[DFT-PBE] Mn2GaAl2Pb [P4mm], using the Mn2GaAl2Ge cell parameters: net magnetic moment μ = 0.64 μB/atom
[vdW-DF-cx] IrCoNiAl3 [P3m1]: net magnetic moment μ = 0.00 μB/atom
[PBE+U] LaVF6 [Cmme]: net magnetic moment μ = 0.25 μB/atom
[DFT-PBEsol] ThFe2H2 [P6/mmm]: net magnetic moment μ = 0.47 μB/atom
[DFT-r2SCAN] LaNiO3 [R-3c]: net magnetic moment μ = 0.20 μB/atom
[DFT-PBE] Mn2FePt [P4/mmm]: net magnetic moment μ = 1.76 μB/atom
[DFT-PBE] Mn2PCl [P3m1] (remark: not the ground state): net magnetic moment μ = 1.51 μB/atom
[DFT (LDA)] PdCo5 [P-6m2], (11-20) biaxial strain, ε_∥ = +2.4%, ε_⊥ = 0: net magnetic moment μ = 1.43 μB/atom
[DFT-HSE06] Cr3GaO [Pm-3m], using the Cr3GaN cell parameters: net magnetic moment μ = 0.21 μB/atom
[DFT-PBE] Fe6TeSe5 [R3], 8 GPa: net magnetic moment μ = 0.00 μB/atom
[DFT-PBE] Nb3Mn4RuC2 [P4/mbm]: net magnetic moment μ = 0.00 μB/atom
[DFT-HSE06] Zr3VO8 [Pm-3m], 8 GPa: net magnetic moment μ = 0.08 μB/atom
[PBE+U] La2ZnVO6 [R-3]: net magnetic moment μ = 0.10 μB/atom
[MS2] MnHg [Pm-3m], using the MnZn cell parameters: net magnetic moment μ = 1.50 μB/atom
[rSCAN] RuIrCo [P3m1]: net magnetic moment μ = 0.00 μB/atom
[DFT-PBEsol] CoPtNiAl3 [Amm2]: net magnetic moment μ = 0.11 μB/atom
[DFT-PBEsol] BaMnO3 [P63mc], +1.5% biaxial strain in the (0001) plane: net magnetic moment μ = 0.60 μB/atom
[DFT-PBEsol] Cs6NiCdO2 [P-6m2], -1.5% equibiaxial strain in (10-10) (remark: doubtful: the cells may be in different spin or electronic states, so their differences needn't come from the stated change): net magnetic moment μ = 0.01 μB/atom
[rVV10] MnBi [P63/mmc], +1.2% equibiaxial strain in (0001): net magnetic moment μ = 1.73 μB/atom; vs observed: unstrained MnBi (NiAs type, P63/mmc): saturation moment per atom 1.9 μB
[DFT-PBEsol] CuAl2-type CrSb2, moments aligned ferromagnetically: net magnetic moment μ = 0.59 μB/atom; vs observed: CrSb2 (I4/mcm): saturation moment per atom 0.4 μB (saturation moment)
[DFT-PBEsol] W3VS5Se3 [P3m1], +3% biaxial strain in the (0001) plane: net magnetic moment μ = 0.06 μB/atom
[DFT-r2SCAN] PrBi2O4I [P4/mmm]: net magnetic moment μ = 0.24 μB/atom
[DFT-PBE] LiNiO2 [P4/mmm]: net magnetic moment μ = 0.04 μB/atom
[DFT-PBEsol] TbYNi4 [F-43m], (001) biaxial strain, ε_∥ = +2%, ε_⊥ = 0: net magnetic moment μ = 1.00 μB/atom
[DFT (LDA)] HfVN2 [P4/mmm], moments aligned ferromagnetically: net magnetic moment μ = 0.00 μB/atom
[DFT-PBE] FeYAsS [P4/nmm], spins ferromagnetic: net magnetic moment μ = 0.47 μB/atom
[MS2] FeB [Pnma]: net magnetic moment μ = 0.58 μB/atom; vs observed: saturation moment per atom 0.55 μB (beta-FeB type, 4 K, magnetometry)
[MS2] TiVCu3Cd3 [P4mm]: net magnetic moment μ = 0.31 μB/atom
[DFT-PBE] V2CuSi4 [Cmcm]: net magnetic moment μ = 0.00 μB/atom
[DFT-PBE] pyrophanite (MnTiO3), +1.12% shear deformation between [1-100] and [11-20]: net magnetic moment μ = 0.00 μB/atom
[DFT-r2SCAN] Hf2VTiO8 [Pmm2]: net magnetic moment μ = 0.08 μB/atom
[PBE+U] Rb2Pd3CrO6 [R-3m]: net magnetic moment μ = 0.17 μB/atom